First-principles data

Ba1 Nb2 O6 Sr1 in No. 123 by MACE-MPA-0 (machine-learned potential) -> min. optical phonon freq. at Γ (imag. as negative) 40.33 cm⁻¹
TiSiO4 in F-43m by HSE06 hybrid DFT -> calculated bandgap energy 5.87 eV
Al1 N2 Sc1 in No. 123, +2% uniaxial strain along [100] by PET-OMat-S (machine-learned potential) -> strain energy per atom 4.920 meV per atom, uniaxial stress σ (positive in tension) 7.719 GPa
As1 Li1 Mg1 in No. 216 by MS2 -> calculated bandgap energy 1.65 eV
rock-salt CsF in Fm-3m by r2SCAN meta-GGA -> mean atomic volume 27.2 Å^3/atom [lab value: volume 27.11 Å³/atom (diffraction)]
InAlSb2 in I-42d, +3% biaxial strain in the (001) plane, other dimensions held by HSE06 hybrid DFT -> calculated minimum direct energy gap 0.681 eV
NaCl-type magnesium telluride by PET-OMat-S (machine-learned potential) -> vL (polycrystal) 4.324 km s⁻¹, polycrystalline shear wave velocity 2.591 km s⁻¹, Debye temperature from elastic wave velocities 285.8 K
TaGe2Sb in R3m, +3% biaxial strain in the (0001) plane by r2SCAN meta-GGA -> mean atomic volume 21.7 Å^3/atom
Co1 V2 in No. 225 by RPBE -> mean atomic volume 14.6 Å^3/atom
O6 Si2 Sn1 in No. 5, at 3 GPa by DFT (PBEsol) -> calculated bandgap energy 3.24 eV
Cl1 P1 Zr1 in No. 156 by DFT-LDA -> C13 8.62 GPa, C33 40.65 GPa, C44 9.64 GPa, Poisson's ratio νH in the Hill approximation 0.231
Co2 F6 Mg2 O1 in No. 227 by PBE+U -> a 10.04 angstrom
La1 Lu1 Ru6 Sn4 in No. 191, at 3 GPa by DFT (PBE) (remark: doubtful) -> near-Fermi-level density of states (DOS, window half-width ≈ 0.4 eV) 1.052 states/eV per atom
Fe4 Ni1 in No. 69 by DFT (PBE) -> net spin moment 1.97 Bohr magnetons per atom [lab value: Fe0.8Ni0.2 (alloy): saturation moment per atom 2.22 μB]
potassium niobate in No. 221 by GW (G₀W₀@LDA) -> calculated minimum direct energy gap 3.319 eV
Ca1 Ge1 In1 in No. 189 by r2SCAN meta-GGA -> calculated density 5.130 g/cm^3, mean nearest-neighbour (NN) spacing 2.915 angstrom, a 7.456 angstrom, unit-cell parameter c 4.589 angstrom, mean bond length between the In site and its 12 nearest neighbours 3.246 angstrom
tin in No. 194 by DFT (PBE) -> mean atomic volume 36.4 Å^3/atom [lab value: Sn (I41/amd): volume 27.05 Å³/atom (diffraction)]
Ag1 Cl6 Rb2 Sb1 in No. 225, -2.4% biaxial strain in the (111) plane by PET-MAD-S 1.6 (machine-learned potential) -> strain energy per atom 3.720 meV per atom, ⟨σ∥⟩ (tension positive) -0.839 GPa
Al1 Ga1 In1 N3 in No. 156, -1.2% uniaxial strain along [0001] by HSE06@PBE -> calculated minimum direct energy gap 2.029 eV
Co1 Fe3 Ni3 in No. 44 by DFT (PBEsol) -> a 2.462 angstrom, unit-cell parameter b 3.477 angstrom, unit-cell parameter c 17.57 angstrom, calculated density 8.888 g/cm^3, mean nearest-neighbour (NN) spacing 2.457 angstrom
bixbyite yttrium oxide, at 4 GPa by DFT (PBEsol) -> mean atomic volume 14.3 Å^3/atom [lab value: Y2O3 (Ia-3) at ambient pressure: volume 14.91 Å³/atom (diffraction)]
WMoSTe3 in P3m1, +1% uniaxial strain along [11-20] by rev-vdW-DF2 -> mean atomic volume 23.4 Å^3/atom
Ge8 S2 Se5 Te1 in No. 6, +2% uniaxial strain along [100], other dimensions held by HSE06@PBE -> calculated bandgap energy 1.24 eV
Al5 Cu6 in No. 15, +1% biaxial strain in the (001) plane by DFT (PBEsol) -> largest Cu–ligand distance in the first coordination shell 2.658 angstrom, strain perpendicular to the (001) plane -1.059 %